Crystal  Symmetry  System  Functional  Remark  Result  measured
tetragonal LaOCl  P4/nmm  F substituting for Cl, 1 in 8  GGA-PBE  -  substitutional energy -1.50 eV  -
tetragonal ZrHf2CN2  I4/mmm  -  GGA-PBEsol  -  mean density of states in a window of roughly ±0.2 eV centred on EF 0.253 states/eV per atom  -
bcc Nb  -  (110) surface plane, slab thickness = 6.9 Å  LDA  -  work function φ 4.85 eV  work function = 4.33 eV ((110) face, photoelectric)
cubic perovskite SnCaO3  -  -  vdW-DF2  -  calculated bandgap 0.33 eV  SnCaO3 (orthorhombic perovskite, Pnma): band gap = 4.4 eV
tetragonal InPd2Lu2  P4/mbm  (100) surface plane, slab thickness = 7.6 Å  r²SCAN  -  work function φ 3.37 eV  -
orthorhombic Zn2MgCdO4  Amm2  -  GGA-PBEsol  -  bulk modulus K 114 GPa  -
orthorhombic CdSb  Pbca  (001) surface plane, slab thickness = 4.4 Å  PET-OMat-S (machine-learned potential)  -  surface energy 0.25 J/m^2  -
tetragonal ordered Zr0.75Ti0.25N  P4/mmm  phosphorus on the nitrogen site (next to 1 Ti and 5 Zr), substituted fraction x = 1/16  GGA-PBEsol  -  substitutional energy 3.79 eV  -
monoclinic Lu4S5O  C2  (100) surface plane, slab thickness = 9.8 Å  GGA-PBEsol  -  surface energy 0.69 J/m^2  -
Ga3As2Sb  Imm2  (100) surface, 4.1 Å film  optB88-vdW  doubtful: it includes the strain energy of another functional's geometry  surface energy 0.53 J/m^2  -
Mg5Zn3Se6Te2  P1  -  LDA  -  ΔEf -0.92 eV atom⁻¹  -
orthorhombic FeZrHf2Sc3Te2  Amm2  -  r²SCAN  doubtful  largest atomic spin magnetic moment 1.769 Bohr magnetons  -
rhombohedral Zn2MgS3  R3m  (11-20) surface plane, slab thickness = 3.8 Å  HSEsol  -  ionization energy 7.21 eV  -
orthorhombic tridymite (SiO2)  C2221  (110) surface plane, slab thickness = 4.4 Å  PBE+D4  -  surface energy 0.69 J/m^2  SiO2 (phase not stated): mean surface energy = 0.287 J/m²
HfGe5N4O6  Cm  -  MACE-MPA-0+D3(BJ) (machine-learned potential)  -  volume per atom 11.5 Å³ per atom  -
orthorhombic ScCu  Cmcm  (010) surface plane, slab thickness = 19.8 Å  GGA-PBEsol  -  mean density of states in a window of roughly ±0.2 eV centred on EF 0.893 states/eV per atom  -
monoclinic Sn3GeSi2N8  Pm  neutral vacancy on the nitrogen sublattice (site 8 of 8), 28-atom supercell  GGA-PBEsol  -  average displacement of first-nearest-neighbor atoms away from the defect site -0.158 Å; largest atomic shift in the host crystal 0.267 Å  -
tetragonal NiFeMn  I4mm  (110) surface plane, slab thickness = 6.9 Å  r²SCAN+rVV10  doubtful: it includes the strain energy of another functional's geometry  surface energy 1.97 J/m^2  -
trigonal GeSi5C5Sn  P3m1  neutral vacancy on the silicon sublattice (site 3 of 5), 36-atom supercell, referenced to the pure elements  GGA-PBEsol  -  energy of formation 5.03 eV  -
rhombohedral AgCoY2Sb2  R3m  gold on the silver site, substituted fraction x = 1/4  GGA-PBEsol  -  substitutional energy -0.76 eV  -
tetragonal In2La6CO  P4/mmm  -  RPBE  doubtful: it includes the strain energy of another functional's geometry  ΔEf -0.86 eV atom⁻¹  -
BN  P-6m2  sheet, 1 layer  r²SCAN+rVV10  -  calculated bandgap 5.19 eV  BN (P-6m2): optical gap = 6.1 eV (film, 1 layer, 10 K, deep-UV reflectance and photoluminescence)
tetragonal CoTiZrSi2  I-4m2  hafnium on the zirconium site, substituted fraction x = 1/5  MACE-MPA-0 (machine-learned potential)  -  substitutional energy 0.32 eV  -
monoclinic In6Se5S  Cm  sheet, number of layers: 2  PET-OMat-S+D3(BJ) (machine-learned potential)  -  cleavage energy Ecl 0.32 J/m^2  -
tetragonal MgTe  I4/mmm  antimony on the magnesium site, biaxial ε∥ = +1.5% on (001), 3.7% Sb  GGA-PBEsol  -  cell length a 4.239 Å; c 5.896 Å; average of the 6 shortest interatomic distances from the doping site 3.021 Å; per-atom volume change ΔV/V0 0.582 %  -
fcc Ag  -  -  r²SCAN  -  mean density of states in a window of roughly ±0.4 eV centred on EF 0.279 states/eV per atom  -
tetragonal In2LaCa  I4/mmm  -  GGA-PBEsol  -  ΔEf -0.54 eV atom⁻¹  -
BeZnO2  I-42d  (110) surface, 4.6 Å film  HSE06@PBE  -  calculated bandgap 4.41 eV  -
CoPtSi2  Pmc21  -  r²SCAN  -  cell length a 3.381 Å; unit-cell edge length b 5.913 Å; c 5.275 Å; density 9.769 g/cm3; average nearest-neighbor distance 2.286 Å; shortest interatomic contact 2.253 Å  -
rhombohedral TiSrO3  R3m  -  GGA-PBE  -  volume per atom 12.3 Å³ per atom  TiSrO3 (Pm-3m): volume = 11.91 Å³/atom (diffraction)
In3AsSb2  Imm2  (010) surface, 6.8 Å film  HSE  -  ionization energy 5.15 eV  -
trigonal ordered In0.25Ga0.75Te  P3m1  bismuth on the tellurium site (site 2 of 4), substituted fraction x = 1/16  PBE+D3(BJ)  doubtful  total magnetization of the cell 0.257 Bohr magnetons; largest atomic spin magnetic moment 0.049 Bohr magnetons  -